Simulation summary

## YScSeS (Cm)
rMS-RPBEl results
remark: doubtful: it includes the strain energy of another functional's geometry
Sc2SeS–Y2SeS mixing energy (R3m endmembers as reference): 13.89 meV/atom

## CaRh2GaGe (I4mm)
DFT-PBEsol results
electron-phonon resistivity at 300 K: 16 μΩ·cm

## RuZnGa2 (P4/mmm)
GAM results
DOS within ~0.2 eV of EF: 0.503 states/eV per atom
mean magnitude of the group velocity on the Fermi surface: 4.989 10⁵ m/s

## cubic Ag1 Ge1 La1 Sr1 (F-43m, No. 216)
MACE-MPA-0 (machine-learned potential) results
vL (polycrystal): 3.484 km/s
speed of sound (shear waves, polycrystal): 1.934 km/s
θD^el: 212.4 K

## tetragonal Al1 Ge2 Ni1 Sr1 (I4mm, No. 107)
DFT-PBEsol results
electron-phonon resistivity at 300 K: 16 μΩ·cm

## WMn2Pt (P4/mmm), +0.8% uniaxial strain along [110]
DFT-PBEsol results
DOS within ~0.2 eV of EF: 0.791 states/eV per atom
mean magnitude of the group velocity on the Fermi surface: 3.740 10⁵ m/s
spin polarization near the Fermi level: -35.30 %
maximum atom-resolved spin moment: 1.165 μB
energy relative to the unstrained structure: 1.022 meV/atom
uniaxial stress σ (positive in tension): 3.121 GPa

## triclinic Br1 Ca1 I5 In2 Pb1 (P1, No. 1)
DFT-r2SCAN results
atomic volume: 44 Å^3/atom

## orthorhombic Si6 Ta2 Zr1 (C222, No. 21)
DFT-r2SCAN results
electron-phonon coupling strength λ: 0.254
300 K electron mean free path: 17.01 nm

## GaPOS3 (P1), +2.4% uniaxial strain along [001]
DFT-r2SCAN results
remark: without LO-TO splitting
highest-frequency Γ mode without LO–TO splitting: 981 cm-1

## orthorhombic Sn1 Ti1 W2 (Ama2, No. 40)
DFT-r2SCAN results
DOS within ~0.2 eV of EF: 0.368 states/eV per atom

## monoclinic K1 O6 Rb1 (C2/m, No. 12)
DFT (LDA) results
DOS within ~0.2 eV of EF: 1.532 states/eV per atom

## orthorhombic As1 Sc4 Se3 (Cmmm, No. 65), +1% (001) biaxial strain
DFT-HSE06 results
lowest q = 0 optical phonon frequency ν_opt (minus sign if imaginary): 85.86 cm-1

## rhombohedral As1 Au1 Si1 (R3m, No. 160), +1.5% [11-20] uniaxial strain
DD-RSH-CAM results
calculated minimum vertical band gap: 1.937 eV

## hexagonal In1 Ti5 (P-6m2, No. 187), at 10 GPa
DFT-HSE06 results
DOS within ~0.2 eV of EF: 0.539 states/eV per atom

## orthorhombic Ba4 S2 Se1 Te1 (Pmmm, No. 47)
DFT-HSE06 results
E_f: -2.2 eV atom⁻¹

## zinc blende boron phosphide (F-43m, No. 216), -0.8% [001] uniaxial strain
optB88-vdW results
atomic volume: 12 Å^3/atom
lab value: unstrained BP (F-43m): volume 11.68 Å³/atom (diffraction)

## monoclinic Cu1 S3 Sc1 Sn1 (P2_1/m, No. 11)
DFT-r2SCAN results
atomic volume: 20 Å^3/atom

## Ca3W2N6 (I4/mmm)
LAK results
DOS within ~0.4 eV of EF: 0.069 states/eV per atom

## orthorhombic Br1 Cl2 F4 I1 K4 (Amm2, No. 38)
DFT-PBEsol results
atomic volume: 24 Å^3/atom

## rhombohedral barium zirconate (R-3, No. 148)
DFT-r2SCAN results
lowest q = 0 optical phonon frequency ν_opt (minus sign if imaginary): 104.4 cm-1
orientationally averaged electronic relative permittivity εr,∞: 3.923
static refractive index n(0) averaged over directions: 1.981
extraordinary minus ordinary refractive index: -0.077
lab value: BaZrO3 (Pm-3m): electronic permittivity 4

## rhombohedral Au1 Ge1 P1 Se1 (R3m, No. 160)
PET-OMat-S (machine-learned potential) results
elastic constant C44: 13.98 GPa
VRH Poisson's ratio: 0.390
vL (polycrystal): 3.436 km/s
speed of sound (shear waves, polycrystal): 1.459 km/s
θD^el: 170.8 K

## TiVBr6 (P-31m)
r²SCAN+D3(BJ) results
remark: doubtful
average electron effective mass: 1.28 m_e

## trigonal Bi1 In2 Pd1 Sn1 (P3m1, No. 156)
WC results
DOS within ~0.2 eV of EF: 0.465 states/eV per atom

## rhombohedral Al5 In2 P3 Sb4 (R3m, No. 160)
r²SCAN+D3(BJ) results
remark: doubtful: the gap is so narrow that the bands may be inverted
average electron effective mass: 0.16 m_e